First-principles data

DFT-r2SCAN run on HfRh4Zn2Si in P4/mmm finished: D(E) averaged from about 0.2 eV below to about 0.2 eV above E_F = 0.203 states/eV per atom, polycrystalline shear modulus in the Voigt-Reuss-Hill approximation = 86.31 GPa, modulus of elasticity (Hill average) = 228.4 GPa, C11 = 325.4 GPa, C12 = 139.8 GPa, C13 = 183.2 GPa
SG4 run on Ta4IrCu3 in Pmmm, +1.5% uniaxial strain along [010] finished: D(E) averaged from about 0.2 eV below to about 0.2 eV above E_F = 0.736 states/eV per atom, E_strain = 0.991 meV per atom, uniaxial stress (tension positive) = 1.634 GPa
DFT-HSE06 run on Y₂Pb in P4/nmm, at the lattice parameters of Y₂Sb finished: D(E) averaged from about 0.2 eV below to about 0.2 eV above E_F = 0.344 states/eV per atom, polycrystalline shear modulus in the Voigt-Reuss-Hill approximation = 42.02 GPa, modulus of elasticity (Hill average) = 105.4 GPa, C11 = 103.9 GPa, C12 = 59.24 GPa, C13 = 39.73 GPa
DFT-HSE06 run on BaMgIn3 in I-4m2, +0.75% uniaxial strain along [100] finished: D(E) averaged from about 0.2 eV below to about 0.2 eV above E_F = 0.267 states/eV per atom
rVV10 run on Cr₂CoGe in P4/mmm finished: D(E) averaged from about 0.2 eV below to about 0.2 eV above E_F = 1.006 states/eV per atom, mean Fermi velocity ⟨v_F⟩ = 2.024 10⁵ m/s
DFT-PBEsol run on PbCdSn2Se4 in I4/mmm finished: D(E) averaged from about 0.2 eV below to about 0.2 eV above E_F = 0.083 states/eV per atom
v2-sregTM run on CsEuTe₂ in P6₃/mmc, -1.2% uniaxial deformation along [0001] finished: D(E) averaged from about 0.2 eV below to about 0.2 eV above E_F = 1.035 states/eV per atom, spin polarization near E_F = 82.98 %, largest on-site spin moment = 6.280 μB
rev-vdW-DF2 run on HfAgSi₂ in P4/nmm, at the lattice parameters of HfCuSi₂ finished: D(E) averaged from about 0.2 eV below to about 0.2 eV above E_F = 0.349 states/eV per atom
DFT-r2SCAN run on FeCo₂Ni in I4̄m2 finished: D(E) averaged from about 0.2 eV below to about 0.2 eV above E_F = 0.695 states/eV per atom, mean Fermi velocity ⟨v_F⟩ = 4.041 10⁵ m/s, spin polarization near E_F = -62.58 %, largest on-site spin moment = 2.952 μB, μ_orb of the most magnetic element = 0.053 μB
DFT-PBEsol run on Nb₅Ni in Cmmm, +1% uniaxial deformation along [001] finished: D(E) averaged from about 0.2 eV below to about 0.2 eV above E_F = 0.991 states/eV per atom, E_strain = 0.791 meV per atom, uniaxial stress (tension positive) = 1.750 GPa
PBEsol+D3(BJ) run on BaCaBi in P4/nmm, at the lattice parameters of BaCaSb finished: D(E) averaged from about 0.2 eV below to about 0.2 eV above E_F = 1.544 states/eV per atom, C11 = 49.27 GPa, C12 = 32.17 GPa, C13 = 27.19 GPa, C33 = 74.99 GPa, C44 = -25.96 GPa
DFT-r2SCAN run on GeTe in P63/mmc finished: D(E) averaged from about 0.2 eV below to about 0.2 eV above E_F = 0.172 states/eV per atom, mean Fermi velocity ⟨v_F⟩ = 5.919 10⁵ m/s, polycrystalline shear modulus in the Voigt-Reuss-Hill approximation = 30.71 GPa, modulus of elasticity (Hill average) = 76.31 GPa, C11 = 73.73 GPa, C12 = 28.96 GPa; vs experimental value: GeTe (R3m): shear modulus = 23.4 GPa (ultrasonic pulse-echo time of flight); GeTe (rhombohedral, R3m): Young's modulus = 58.5 GPa (ceramic, 300 K, derived from ultrasonic sound velocities)
N12 run on Hf₃Ti₂In₃ in Immm, shear strain of +3.6% between the [001] and [100] directions finished: D(E) averaged from about 0.2 eV below to about 0.2 eV above E_F = 0.845 states/eV per atom
DFT-PBEsol run on Ca₂MgNi₄In₃ in P4̄m2 finished: D(E) averaged from about 0.2 eV below to about 0.2 eV above E_F = 0.608 states/eV per atom
HSEsol run on Cr3Si-type Nb₃Rh finished: D(E) averaged from about 0.2 eV below to about 0.2 eV above E_F = 0.346 states/eV per atom
rev-vdW-DF2 run on Nb₃Se₂ in I4/mmm, +3% (001) biaxial strain, out-of-plane dimension fixed finished: D(E) averaged from about 0.2 eV below to about 0.2 eV above E_F = 0.493 states/eV per atom, E_strain = 36.01 meV per atom, average in-plane stress (tensile positive) = 9.419 GPa
DFT (LDA) run on CoPt₄ in I4/mmm, +1.6% (001) biaxial strain finished: D(E) averaged from about 0.2 eV below to about 0.2 eV above E_F = 1.432 states/eV per atom, spin polarization near E_F = -7.52 %, largest on-site spin moment = 1.901 μB, average in-plane stress (tensile positive) = 5.391 GPa
DFT-PBEsol run on TiNbCo5Al in Pmm2 finished: D(E) averaged from about 0.2 eV below to about 0.2 eV above E_F = 0.819 states/eV per atom
DFT-HSE06 run on Cu2IrAl3 in P4/mmm finished: D(E) averaged from about 0.2 eV below to about 0.2 eV above E_F = 0.208 states/eV per atom
HSE12s run on Ta₂Re₄Mo in C2/m finished: D(E) averaged from about 0.2 eV below to about 0.2 eV above E_F = 0.551 states/eV per atom
DFT-r2SCAN run on platinum(IV) sulfide in Pnnm, at the lattice parameters of NiS₂ finished: D(E) averaged from about 0.2 eV below to about 0.2 eV above E_F = 0.575 states/eV per atom
MS1 run on Ta4AlW5 in P4/mmm, +2.4% biaxial strain in the (100) plane, other dimensions held finished: D(E) averaged from about 0.2 eV below to about 0.2 eV above E_F = 0.768 states/eV per atom
r2SCAN+rVV10 run on W2MnTe4Se2 in P3m1 (remark: not the ground state) finished: D(E) averaged from about 0.2 eV below to about 0.2 eV above E_F = 0.164 states/eV per atom, spin polarization near E_F = 89.36 %, largest on-site spin moment = 3.632 μB
SCAN+rVV10 run on YbScRh2Te2 in P-4m2 finished: D(E) averaged from about 0.2 eV below to about 0.2 eV above E_F = 0.526 states/eV per atom
DFT-HSE06 run on TiCrP in P-62m finished: D(E) averaged from about 0.2 eV below to about 0.2 eV above E_F = 0.311 states/eV per atom
DFT-PBEsol run on CoNiW₂P₄ in P3̄m1, shear strain of +1.5% between the [0001] and [11̄00] directions finished: D(E) averaged from about 0.2 eV below to about 0.2 eV above E_F = 0.317 states/eV per atom, E_strain = 1.585 meV per atom, τ = 2.607 GPa
DFT-PBEsol run on V₆RuCo in Pm3̄, -0.5% uniaxial deformation along [001] finished: D(E) averaged from about 0.2 eV below to about 0.2 eV above E_F = 0.878 states/eV per atom, E_strain = 0.378 meV per atom, uniaxial stress (tension positive) = -1.769 GPa
DFT-r2SCAN run on AuAl₈ in I4/mmm finished: D(E) averaged from about 0.2 eV below to about 0.2 eV above E_F = 0.306 states/eV per atom
HSE06+D3(BJ) run on 1T-niobium disulphide finished: D(E) averaged from about 0.2 eV below to about 0.2 eV above E_F = 0.422 states/eV per atom, mean Fermi velocity ⟨v_F⟩ = 6.098 10⁵ m/s, polycrystalline shear modulus in the Voigt-Reuss-Hill approximation = 50.36 GPa, modulus of elasticity (Hill average) = 118.3 GPa, total-energy difference E − E_P63/mmc = 32.27 meV per atom, ν (Hill average) = 0.175
DFT (LDA) run on Ba₂CdOsO₆ in Fm3̄m finished: D(E) averaged from about 0.2 eV below to about 0.2 eV above E_F = 0.592 states/eV per atom, spin polarization near E_F = 63.52 %, largest on-site spin moment = 0.914 μB
HISS+SOC run on LaAu₂Li₂ in I4/mmm, +0.8% (001) biaxial strain finished: D(E) averaged from about 0.2 eV below to about 0.2 eV above E_F = 0.406 states/eV per atom
MS-PBEl run on YPt₂Sn in P6₃/mmc finished: D(E) averaged from about 0.2 eV below to about 0.2 eV above E_F = 0.430 states/eV per atom